Crystal & Space group & System & Theory & Remark & Maximum site-projected spin moment [μ_B] & experiment \\
\hline
alpha-titanous chloride & - & two-dimensional structure, 2-layer slab & rev-vdW-DF2 & - & 0.834 & - \\
Li6VCl8 & Fm-3m & - & LDA & - & 2.432 & - \\
(100) YMnSi surface & P4/nmm & 3.9 Å thick & PBEsol & - & 1.986 & - \\
monoclinic nickel tungsten oxide & - & - & LDA & not the ground state & 1.491 & ordered moment = 2.25 μB (for Ni, by neutron diffraction, on a single crystal) \\
chalcopyrite magnesium silicon nitride & I-42d & neutral Si vacancy (V_Si), 32 atoms/cell & PBEsol & doubtful & 0.279 & - \\
ordered GaSe0.5S0.5 & - & neutral Ga antisite on the Se site (Ga_Se) in a sheet, 32 atoms/cell & PBEsol & - & 0.127 & - \\
Ti3VO8 & Cm & - & r2SCAN & - & 0.733 & - \\
Mn2VPO7 & Cm & - & PBEsol+U & - & 4.425 & - \\
manganese metatitanate-I & - & - & PBE & - & 4.590 & ordered moment = 4.55 μB (trigonal, for Mn, 4.2 K) \\
(100) MnVO4 surface & Pmn2_1 & 4.3 Å thick & PBE & - & 3.035 & - \\
double perovskite Ba2CuWO6 & - & - & PBE & doubtful & 0.580 & - \\
rhombohedral chromic chloride & - & two-dimensional structure, 2-layer slab & HSE06 & - & 2.778 & - \\
H4FeO2Cl2 & C2/m & - & PBE & - & 3.566 & - \\
SbNi2AlO6 & R3 & - & PBE & - & 1.474 & - \\
Ba2TiMnO6 & P4/mmm & - & PBE & not the ground state & 2.747 & - \\
MnGeCl6 & R3 & - & PBEsol & - & 4.267 & - \\
CrF3 (chromic fluoride) & R-3c & - & SCAN & - & 2.839 & ordered moment = 3 μB (for Cr, 4.2 K) \\
(110) NaCl-type gadolinium(III) nitride surface & - & 7.0 Å thick & PBEsol & - & 6.795 & - \\
Heusler FeCo2Ge & - & - & PBEsol & - & 2.762 & - \\
(11-20) MnZnS2 surface & P3m1 & 5.8 Å thick & PBEsol & not the ground state & 4.165 & - \\
La4CuNiO8 & Cmmm & - & HSEsol & - & 0.672 & - \\
CdCuGeO4 & Pmc2_1 & - & PBEsol & - & 0.572 & - \\
NiClBr & R3m & - & LDA & - & 1.315 & - \\
CrSiTe3 & R-3 & - & rev-vdW-DF2 & - & 3.023 & ordered moment = 2.86 μB (layered rhombohedral, single crystal, for Cr, 2 K, dc magnetization) \\
HgMnO3 & Pm-3m & - & WC & - & 2.480 & - \\
Ge5HfN8 & I-4 & In at the Ge position (In_Ge) (site 2 of 2), site fraction 1/10 & PBEsol & - & 0.077 & - \\
vacancy-ordered double perovskite rubidium chloroplatinate & - & neutral Rb vacancy (V_Rb), 36 atoms/cell & PBE & - & 0.091 & - \\
HfS2 & - & neutral Hf vacancy in a sheet, 36-atom cell & HSE06 & - & 0.361 & - \\
MnS & R-3m & - & PBEsol & - & 3.974 & MnS (α, Fm-3m): ordered moment = 5 μB (for Mn, low temperature, neutron diffraction) \\
graphite (C) & P63/mmc & neutral C interstitial, 48-atom cell & LDA & - & 0.002 & - \\
Ni3TeO6 (trinickel tellurate) & R3 & - & r2SCAN+rVV10 & - & 1.643 & ordered moment = 1.93 μB (for Ni, 1.5 K, neutron powder diffraction) \\
ZrSn3S8 & R-3m & Sb at the S position (Sb_S) (next to 2 Sn and 1 Zr), 3.12% Sb doping & SCAN & - & 0.267 & - \\